Simulation summary

At the r²SCAN level, α-O (C2/m) (at 4.5 GPa) shows a maximum local spin moment of 0.830 μB.
At the LDA level, Mg3Mn3Se4Te2 (P3m1) (under biaxial strain of +3% in the (0001) plane) (remark: not the ground state) shows a maximum local spin moment of 4.839 μB.
At the PBEsol+SOC level, alpha-BiFeO3 (-1.5% [0001] uniaxial strain, lateral dimensions fixed) shows a maximum local spin moment of 3.628 μB and a largest single-atom μ_orb (magnitude) of 0.025 μB. Measurements on unstrained BiFeO3 (rhombohedrally distorted perovskite, R3c) find an ordered moment of 4.11 μB (single crystal, for Fe).
According to DD-r²SCANH, GdCuO2 (P63/mmc) (under an applied pressure of 3 GPa) has a maximum local spin moment of 6.941 μB.
According to BLYP, CaInCrF6 (P312) (in the CaInVF6 lattice) has a maximum local spin moment of 2.798 μB.
At the HSE06 level, Ba3VSe5 (I4/mcm) shows a maximum local spin moment of 1.105 μB.
At the HSE06 level, MoTlOCl4 (C2) (+1.5% biaxial strain in the (100) plane) shows a maximum local spin moment of 0.863 μB.
At the WC level, Mn2CoAl (F-43m) (under uniaxial strain of +1% in the [001] direction) shows a maximum local spin moment of 3.347 μB.
According to r²SCAN, VF2Cl2 (P2/c) (under an applied pressure of 1.5 GPa) has a maximum local spin moment of 0.837 μB.
According to HISS, LiLu2RuO6 (P21/c) (-2.4% uniaxial strain along [010]) has a maximum local spin moment of 1.929 μB, an E_strained − E_unstrained of 3.593 meV per atom and a uniaxial tensile stress (negative in compression) of -4.424 GPa.
At the r²SCAN level, Hf2V2CN3 (P4/mmm) (remark: doubtful) shows a maximum local spin moment of 1.442 μB.
According to r²SCAN, CdNiSnSe4 (I-4) (in the CdZnSnSe4 lattice) has a maximum local spin moment of 1.290 μB.
According to TPSS, La2Mn2O3Te2 (I4/mmm) (under biaxial strain of -1.6% in the (100) plane) has a maximum local spin moment of 4.132 μB.
According to r²SCAN+rVV10, CoFI (P21/m) has a maximum local spin moment of 2.552 μB.
At the HSE06 level, NaScMnCl6 (P312) shows a maximum local spin moment of 4.623 μB.
At the r²SCAN level, full-Heusler TiFe2Ge (in the TiFe2Si lattice) shows a maximum local spin moment of 0.000 μB.
According to r²SCANh, NaRuF6 (R-3) (+1% biaxial strain in the (0001) plane, other dimensions held) has a maximum local spin moment of 2.250 μB.
According to TASK, MgV2O5 (Cmcm) has a maximum local spin moment of 1.133 μB.
According to r²SCAN, VSe (P63/mmc) (under uniaxial strain of +2% in the [0001] direction) (remark: not the ground state) has a maximum local spin moment of 2.727 μB, an E_strained − E_unstrained of 2.451 meV per atom and a uniaxial tensile stress (negative in compression) of 2.172 GPa.
At the r²SCAN level, VSe2 (R3m) (under an applied pressure of 1 GPa) shows a maximum local spin moment of 1.063 μB.
According to HSE06, CoIrF6 (R-3) (under an applied pressure of 3 GPa) has a maximum local spin moment of 2.740 μB.
According to rVV10, MnZnSe2 (P-4m2) has a maximum local spin moment of 3.956 μB.
At the WC level, Rb4RuO4 (C2/m) (applied [100]–[010] shear of +1.12%) shows a maximum local spin moment of 1.253 μB.
According to BEEF-vdW, Fe3GaSn2 (P6/mmm) has a maximum local spin moment of 2.070 μB.